At the DFT-r2SCAN level, SrHCl (space group P4/nmm) shows a hydrostatic pressure coefficient of the energy gap of -3.2 meV/GPa, a calculated dE_g/d ln V of 0.14 eV, a calculated hydrostatic deformation potential of the lowest direct gap (dE/d ln V) of -0.05 eV and a bulk modulus of elasticity of 42.4 GPa.
At the r2SCAN+rVV10 level, C9H10HoNO9 (space group P-1, triclinic) (remark: 4f levels left out) shows a hydrostatic pressure coefficient of the energy gap of -85.7 meV/GPa, a calculated dE_g/d ln V of 1.53 eV, a calculated hydrostatic deformation potential of the lowest direct gap (dE/d ln V) of 1.26 eV and a bulk modulus of elasticity of 17.9 GPa.
According to DFT-r2SCAN, spinel Co3Se4 (space group Fd-3m) has a hydrostatic pressure coefficient of the energy gap of -30.4 meV/GPa, a calculated dE_g/d ln V of 2.73 eV, a calculated hydrostatic deformation potential of the lowest direct gap (dE/d ln V) of 2.34 eV, a fractional change in magnetic moment per fractional change in volume of 1.03 and a bulk modulus of elasticity of 89.7 GPa.
At the DFT-r2SCAN level, TiRuIrAl (space group F-43m, cubic) shows a hydrostatic pressure coefficient of the energy gap of -5.8 meV/GPa, a calculated dE_g/d ln V of 1.42 eV, a calculated hydrostatic deformation potential of the lowest direct gap (dE/d ln V) of -1.50 eV and a bulk modulus of elasticity of 246 GPa.
According to r2SCAN+rVV10, C10H15Br2N3Zn (space group P-1, triclinic) has a hydrostatic pressure coefficient of the energy gap of -134 meV/GPa, a calculated dE_g/d ln V of 1.40 eV, a calculated hydrostatic deformation potential of the lowest direct gap (dE/d ln V) of 1.41 eV and a bulk modulus of elasticity of 10.5 GPa.
According to r2SCAN+rVV10, CsCeCuS3 (space group Cmcm) has a hydrostatic pressure coefficient of the energy gap of 29.2 meV/GPa, a calculated dE_g/d ln V of -1.01 eV, a calculated hydrostatic deformation potential of the lowest direct gap (dE/d ln V) of -1.01 eV and a bulk modulus of elasticity of 34.6 GPa.
According to DFT-r2SCAN, BaSrSi (space group P4/nmm) has a hydrostatic pressure coefficient of the energy gap of -81.2 meV/GPa, a calculated dE_g/d ln V of 2.10 eV, a calculated hydrostatic deformation potential of the lowest direct gap (dE/d ln V) of 2.10 eV and a bulk modulus of elasticity of 25.9 GPa.
According to DFT-r2SCAN, zinc sulfide (space group P3m1, trigonal) has a hydrostatic pressure coefficient of the energy gap of 58.8 meV/GPa, a calculated dE_g/d ln V of -4.62 eV, a calculated hydrostatic deformation potential of the lowest direct gap (dE/d ln V) of -4.62 eV and a bulk modulus of elasticity of 78.5 GPa. Experimentally, ZnS (phase not stated) has a pressure slope of the gap of 57 meV/GPa and a bulk modulus of 77.6 GPa.
According to DFT-r2SCAN, Y2MgRhO6 (space group P21/c, monoclinic) has a hydrostatic pressure coefficient of the energy gap of -3.9 meV/GPa, a calculated dE_g/d ln V of 0.69 eV, a calculated hydrostatic deformation potential of the lowest direct gap (dE/d ln V) of 0.70 eV, a fractional change in magnetic moment per fractional change in volume of 0.40 and a bulk modulus of elasticity of 178 GPa.
At the r2SCAN+rVV10 level, KCeS2 (space group R-3m, rhombohedral) shows a hydrostatic pressure coefficient of the energy gap of -100 meV/GPa, a calculated dE_g/d ln V of 4.25 eV, a calculated hydrostatic deformation potential of the lowest direct gap (dE/d ln V) of 4.18 eV, a fractional change in magnetic moment per fractional change in volume of 0.08 and a bulk modulus of elasticity of 42.4 GPa.
At the DFT-r2SCAN level, YInS3 (space group R-3, rhombohedral) shows a hydrostatic pressure coefficient of the energy gap of 19.1 meV/GPa, a calculated dE_g/d ln V of -1.51 eV, a calculated hydrostatic deformation potential of the lowest direct gap (dE/d ln V) of -1.69 eV and a bulk modulus of elasticity of 78.9 GPa.
According to r2SCAN+rVV10, C6H16N2O7P2Zn (space group P-1, triclinic) has a hydrostatic pressure coefficient of the energy gap of 71.2 meV/GPa, a calculated dE_g/d ln V of -1.82 eV, a calculated hydrostatic deformation potential of the lowest direct gap (dE/d ln V) of -2.52 eV and a bulk modulus of elasticity of 25.5 GPa.
According to r2SCAN+U, t-lithium manganese(III) oxide has a hydrostatic pressure coefficient of the energy gap of -21.0 meV/GPa, a calculated dE_g/d ln V of 2.13 eV, a calculated hydrostatic deformation potential of the lowest direct gap (dE/d ln V) of 2.10 eV, a fractional change in magnetic moment per fractional change in volume of 0.13 and a bulk modulus of elasticity of 101 GPa.
At the DFT-r2SCAN level, holmium(III) sulfide (space group P21/m, monoclinic) (remark: 4f levels left out) shows a hydrostatic pressure coefficient of the energy gap of -38.6 meV/GPa, a calculated dE_g/d ln V of 2.86 eV, a calculated hydrostatic deformation potential of the lowest direct gap (dE/d ln V) of 2.86 eV and a bulk modulus of elasticity of 74.1 GPa.
At the DFT-r2SCAN level, Nd3NiAlS7 (space group P63, hexagonal) (remark: 4f levels left out; 4f moments left out) shows a hydrostatic pressure coefficient of the energy gap of -24.3 meV/GPa, a calculated dE_g/d ln V of 1.56 eV, a calculated hydrostatic deformation potential of the lowest direct gap (dE/d ln V) of 0.99 eV, a fractional change in magnetic moment per fractional change in volume of 0.10 and a bulk modulus of elasticity of 64.0 GPa.
According to r2SCAN+U, Rb2CoO3 (space group Cmce, orthorhombic) has a hydrostatic pressure coefficient of the energy gap of -9.7 meV/GPa, a calculated dE_g/d ln V of 0.35 eV, a calculated hydrostatic deformation potential of the lowest direct gap (dE/d ln V) of 0.33 eV, a fractional change in magnetic moment per fractional change in volume of 0.04 and a bulk modulus of elasticity of 36.2 GPa.
At the r2SCAN+rVV10 level, MgCdZn2Te4 (space group I-42m, tetragonal) shows a hydrostatic pressure coefficient of the energy gap of 85.8 meV/GPa, a calculated dE_g/d ln V of -3.93 eV, a calculated hydrostatic deformation potential of the lowest direct gap (dE/d ln V) of -3.93 eV and a bulk modulus of elasticity of 45.8 GPa.
At the r2SCAN+rVV10 level, antimony selenide (space group P21/c, monoclinic) shows a hydrostatic pressure coefficient of the energy gap of -272 meV/GPa, a calculated dE_g/d ln V of 4.50 eV, a calculated hydrostatic deformation potential of the lowest direct gap (dE/d ln V) of 4.58 eV and a bulk modulus of elasticity of 16.5 GPa. When Sb2Se3 (Pnma) is measured, the pressure slope of the gap is -140 meV/GPa and the bulk modulus is 30 GPa (powder, pressure-volume equation of state).
According to DFT-r2SCAN, Tb2ZrS5 (space group Pnma, orthorhombic) (remark: 4f levels left out) has a hydrostatic pressure coefficient of the energy gap of -15.9 meV/GPa, a calculated dE_g/d ln V of 1.43 eV, a calculated hydrostatic deformation potential of the lowest direct gap (dE/d ln V) of 1.43 eV and a bulk modulus of elasticity of 90.3 GPa.
At the DFT-r2SCAN level, NaBS2 (space group R-3c) shows a hydrostatic pressure coefficient of the energy gap of -120 meV/GPa, a calculated dE_g/d ln V of 2.54 eV, a calculated hydrostatic deformation potential of the lowest direct gap (dE/d ln V) of 2.45 eV and a bulk modulus of elasticity of 21.2 GPa.
According to r2SCAN+rVV10, C9H6O2 (space group P-1) has a hydrostatic pressure coefficient of the energy gap of -141 meV/GPa, a calculated dE_g/d ln V of 1.66 eV, a calculated hydrostatic deformation potential of the lowest direct gap (dE/d ln V) of 1.73 eV and a bulk modulus of elasticity of 11.8 GPa.
According to DFT-r2SCAN, CuSeO4·H2O (space group P-1) has a hydrostatic pressure coefficient of the energy gap of -51.8 meV/GPa, a calculated dE_g/d ln V of 1.82 eV, a calculated hydrostatic deformation potential of the lowest direct gap (dE/d ln V) of 1.92 eV, a fractional change in magnetic moment per fractional change in volume of 0.02 and a bulk modulus of elasticity of 35.1 GPa.
According to r2SCAN+U+rVV10, VMoO5 (space group P4/n) has a hydrostatic pressure coefficient of the energy gap of -46.8 meV/GPa, a calculated dE_g/d ln V of 1.56 eV, a calculated hydrostatic deformation potential of the lowest direct gap (dE/d ln V) of 1.49 eV, a fractional change in magnetic moment per fractional change in volume of 0.03 and a bulk modulus of elasticity of 33.2 GPa.
At the r2SCAN+U level, BaMn(CO3)2 (space group R-3) shows a hydrostatic pressure coefficient of the energy gap of -84.9 meV/GPa, a calculated dE_g/d ln V of 5.56 eV, a calculated hydrostatic deformation potential of the lowest direct gap (dE/d ln V) of 5.55 eV, a fractional change in magnetic moment per fractional change in volume of 0.04 and a bulk modulus of elasticity of 65.4 GPa.
According to DFT-r2SCAN, BaLaMgNbO6 (space group F-43m, cubic) has a hydrostatic pressure coefficient of the energy gap of 21.0 meV/GPa, a calculated dE_g/d ln V of -3.26 eV, a calculated hydrostatic deformation potential of the lowest direct gap (dE/d ln V) of -3.28 eV and a bulk modulus of elasticity of 155 GPa.
According to r2SCAN+U, AgMnVO4 (space group Pnma) has a hydrostatic pressure coefficient of the energy gap of -18.1 meV/GPa, a calculated dE_g/d ln V of 1.88 eV, a calculated hydrostatic deformation potential of the lowest direct gap (dE/d ln V) of 2.17 eV, a fractional change in magnetic moment per fractional change in volume of 0.10 and a bulk modulus of elasticity of 104 GPa.
At the r2SCAN+rVV10 level, C14H8CuN8 (space group Cc, monoclinic) shows a hydrostatic pressure coefficient of the energy gap of 16.5 meV/GPa, a calculated dE_g/d ln V of -0.25 eV, a calculated hydrostatic deformation potential of the lowest direct gap (dE/d ln V) of -0.32 eV and a bulk modulus of elasticity of 14.9 GPa.
According to r2SCAN+rVV10, alpha-lanthanum sulfide has a hydrostatic pressure coefficient of the energy gap of -30.8 meV/GPa, a calculated dE_g/d ln V of 2.36 eV, a calculated hydrostatic deformation potential of the lowest direct gap (dE/d ln V) of 2.36 eV and a bulk modulus of elasticity of 76.4 GPa.
According to DFT-r2SCAN, Ag2ZnAlF7 weberite has a hydrostatic pressure coefficient of the energy gap of -19.8 meV/GPa, a calculated dE_g/d ln V of 1.72 eV, a calculated hydrostatic deformation potential of the lowest direct gap (dE/d ln V) of 1.67 eV and a bulk modulus of elasticity of 87.0 GPa.
According to DFT-r2SCAN, Ba4Ru3TaO12 (space group R-3m, rhombohedral) has a hydrostatic pressure coefficient of the energy gap of -17.4 meV/GPa, a calculated dE_g/d ln V of 2.35 eV, a calculated hydrostatic deformation potential of the lowest direct gap (dE/d ln V) of 1.79 eV, a fractional change in magnetic moment per fractional change in volume of 1.49 and a bulk modulus of elasticity of 135 GPa.
At the r2SCAN+U level, KMn(CO3)F (space group P-6c2) shows a hydrostatic pressure coefficient of the energy gap of 1.6 meV/GPa, a calculated dE_g/d ln V of -0.08 eV, a calculated hydrostatic deformation potential of the lowest direct gap (dE/d ln V) of -0.35 eV, a fractional change in magnetic moment per fractional change in volume of 0.05 and a bulk modulus of elasticity of 51.9 GPa.
According to r2SCAN+U, Mg30MnTiO32 (space group P4/mmm, tetragonal) has a hydrostatic pressure coefficient of the energy gap of 40.1 meV/GPa, a calculated dE_g/d ln V of -6.67 eV, a fractional change in magnetic moment per fractional change in volume of 0.02 and a bulk modulus of elasticity of 166 GPa.